Calculated properties

compound  space group  system  method  remark  result  experiment
Cd2ZnS3  I-4m2  -  DFT (PBEsol)  without LO-TO splitting  top optical phonon 304 cm⁻¹  -
HfN4Zr3  P-6m2  -  PET-MAD-S 1.6 (machine-learned potential)  -  elastic constant C44 144.4 GPa; Poisson's ratio (Hill average) 0.209; longitudinal speed of sound in a polycrystal 7.214 km/s; transverse speed of sound in a polycrystal 4.375 km/s; elastic Debye temperature 630.4 K  -
In3BP4  P-43m  -  DFT (PBEsol)  -  birefringence (extraordinary less ordinary index) 0.000  -
Li2O  Fm-3m  -  DFT (PBEsol)  -  shear modulus (Hill average) 72.54 GPa; Young's modulus (Hill average) 169.1 GPa; elastic constant C11 209.8 GPa; elastic constant C12 21.61 GPa; elastic constant C44 60.90 GPa  Young's modulus = 140 GPa (ceramic), C11 = 202 GPa (300 K, inelastic neutron scattering), C12 = 25 GPa, C44 = 59 GPa (300 K, inelastic neutron scattering)
body-centered cubic Nb  -  pressurized to 10 GPa  RPBE  -  calculated band gap 0.00 eV  Nb (Im-3m) at ambient pressure: band gap = 0 eV (a metal, no gap)
Br4CsK3  Pm-3m  -  PET-OMAD-S (machine-learned potential)  -  energy of formation -1.83 eV per atom  -
KTcS4  I41/a  -  r2SCAN meta-GGA  -  density 2.540 g/cm³; mean distance to the nearest neighbour 2.322 Å; lattice constant a 6.400 Å; lattice constant c 16.94 Å; mean distance from the S site to its first shell of neighbours 2.128 Å  -
TaW  P4/nmm  m/n superlattice, m = 4, n = 4  DFT (PBEsol)  -  resistivity at 300 K 10.1 μΩ cm  -
LiF  Fm-3m  -2% biaxial strain in the (111) plane  DFT (PBEsol)  -  lattice constant a 3.961 Å; density 2.773 g/cm³; mean distance to the nearest neighbour 1.981 Å; shortest distance from F to its first shell of neighbours 1.981 Å; longest distance from F to its first shell of neighbours 1.981 Å; strain normal to the (111) plane 0.844 %  unstrained LiF (Fm-3m): a = 4.01 Å, density = 2.64 g/cm³ (single crystal, 295.4 K)
N2NaSb  R-3m  -  PBEsol on HSE06 bands+SOC  -  electron mobility at 300 K (mean over directions) 610.2 cm²/(V s); electron mobility at 300 K (in the basal plane) 758.1 cm²/(V s); electron mobility at 300 K (along c) 314.5 cm²/(V s); hole mobility at 300 K (mean over directions) 16.64 cm²/(V s); hole mobility at 300 K (in the basal plane) 24.47 cm²/(V s); hole mobility at 300 K (along c) 0.974 cm²/(V s)  -
PdRu  P4/mmm  -  PW91  doubtful: it includes the strain energy of another functional's geometry  energy of mixing from Pd and Ru in the Fm-3m structure 204.7 meV/atom  -
CTaTi  P3m1  using the TaVC cell parameters  DFT (PBEsol)  -  density of states within about 0.2 eV of the Fermi level 0.819 states/eV per atom; mean Fermi velocity 3.130 10⁵ m/s; Drude plasma energy (mean over directions) 4.694 eV; Drude plasma energy (in the basal plane) 4.794 eV; Drude plasma energy (along c) 4.486 eV; resistivity times mean free path, ρλ (mean over directions) 8.021 10⁻¹⁶ Ω m²  -